DFT results

With OFR2, we obtain for chalcopyrite silver aluminum ditelluride a ΔH<sub>f</sub> of -0.37 eV per atom. With PET-OMat (a learned potential that was trained on PBE), at its own relaxed structure and not DFT's, we obtain for pentaniobium trisilicide (Nb<sub>5</sub>Si<sub>3</sub>) [#140] a ΔH<sub>f</sub> of -0.67 eV per atom. When it is measured, the formation enthalpy is -516 kJ/mol (give or take 0.025, at 298 K).